First-principles data

SnSiGe2 (space group P-4m2), +3.6% uniaxial strain along [001], other dimensions held
functional: DFT-PBEsol
lowest optical phonon at the zone centre (negative if imaginary): 45.75 cm⁻¹

Ba2La2CdO6 (space group I4/mmm), with the lattice vectors of Ba2La2MnO6
functional: vdW-DF-C09
theoretical band gap: 0.00 eV

rock-salt niobium monocarbide (space group Fm-3m)
functional: PET-OMat-S (machine-learned potential)
remark: without LO-TO splitting
top optical phonon: 476 cm⁻¹
lab value: zone-centre TO phonon 17 THz (zone-centre optical mode, TO and LO not distinguished)

NaLiTi4O8 (space group F-43m)
functional: DFT-PBEsol
remark: doubtful: it includes the strain energy of another functional's geometry
energy of formation: -2.85 eV per atom

MoTe2, sheet
functional: PET-OMat-S (machine-learned potential)
remark: without LO-TO splitting
top optical phonon: 291 cm⁻¹

vacancy-ordered double perovskite Rb2PtCl6 (space group Fm-3m)
functional: TASK
theoretical band gap: 2.45 eV

Cu2O (copper(I) oxide) (space group Pn-3m)
functional: DFT (LDA)
volume: 12.1 Å³ per atom
lab value: volume 12.96 Å³/atom (diffraction)

SnSi2Ge3 (space group Imm2), -0.5% uniaxial deformation along [001]
functional: DFT-r2SCAN
energy relative to the unstrained cell: 0.213 meV/atom
uniaxial stress, positive in tension: -0.507 GPa

KH3F4 (space group R-3c)
functional: DFT-PBE
lattice constant a: 7.439 Å
lattice constant c: 12.98 Å
density: 1.891 g/cm³
mean distance to the nearest neighbour: 1.269 Å
shortest distance from K to its first shell of neighbours: 2.738 Å
longest distance from K to its first shell of neighbours: 2.738 Å
lab value: a = 7.458, c = 11.818 Å (crystal structure determination)

AlBNSb (space group Pmm2)
functional: DFT-PBEsol
density of states within about 0.2 eV of the Fermi level: 0.252 states/eV per atom
mean Fermi velocity: 7.176 10⁵ m/s

Nb2O5 (niobium(V) oxide) (space group Pmm2)
functional: DFT-PBEsol
volume: 12.3 Å³ per atom
lab value: Nb2O5 (C2/c): volume 11.91 Å³/atom (diffraction)

Cd4TeS3 (space group P-43m), +0.8% uniaxial deformation along [111]
functional: DFT-PBEsol
hole mass (harmonic mean over directions): 0.205 m_e
energy relative to the unstrained cell: 0.284 meV/atom
uniaxial stress, positive in tension: 0.497 GPa

NiInSn (space group Cm)
functional: PET-OMat-S (machine-learned potential)
shear modulus (Hill average): 33.98 GPa
Young's modulus (Hill average): 89.21 GPa
Poisson's ratio (Hill average): 0.313
longitudinal speed of sound in a polycrystal: 3.948 km/s
transverse speed of sound in a polycrystal: 2.061 km/s
elastic Debye temperature: 252.0 K

SrSc2TiO6 (space group R32)
functional: DFT-r2SCAN
remark: doubtful: it includes the strain energy of another functional's geometry
energy of formation: -3.36 eV per atom

TaWCo6 (space group P-6m2), -1.2% uniaxial deformation along [11-20]
functional: PET-MAD-S 1.6 (machine-learned potential)
energy relative to the unstrained cell: 1.984 meV/atom
uniaxial stress, positive in tension: -4.687 GPa

TaVO5 (space group P2/m), at 10 GPa
functional: MACE-MPA-0 (machine-learned potential)
volume: 12.1 Å³ per atom
lab value: TaVO5 (Pnma) at ambient pressure: volume 16.19 Å³/atom (diffraction)

Li6SbBi (space group R-3m), (0001)-plane biaxial strain: +1%
functional: DFT-r2SCAN
volume: 18.4 Å³ per atom

ScGaN2 (space group P3m1), +4.5% biaxial strain in the (11-20) plane
functional: LDA (VWN)
remark: doubtful
hole mass (harmonic mean over directions): 0.872 m_e

cubic strontium stannate (space group Pm-3m)
functional: DFT-PBEsol
mean electron mass: 0.20 electron masses

GaAl3 (space group Cmmm)
functional: DFT-PBEsol
remark: doubtful
mean Fermi velocity: 11.31 10⁵ m/s

PtNi3SnSi (space group P3m1)
functional: DFT-PBEsol
density of states within about 0.4 eV of the Fermi level: 0.526 states/eV per atom

ZrSiS (zirconium silicon sulfide) (space group P4/nmm), (110)-plane biaxial strain: +1.6%
functional: DFT-PBEsol
lowest optical phonon at the zone centre (negative if imaginary): 129.2 cm⁻¹

TiPtSi2 (space group Pmn21)
functional: SevenNet-l3i5 (machine-learned potential)
volume: 14.8 Å³ per atom

GeSb2Te4 (GST124) (space group I-4m2)
functional: DFT-PBE
energy of formation: -0.01 eV per atom
lab value: GeSb2Te4 (layered tetradymite-like, R-3m): formation enthalpy -79.14 kJ/mol (298 K, silver-saturated, extrapolated from 455-505 K, EMF of galvanic cells)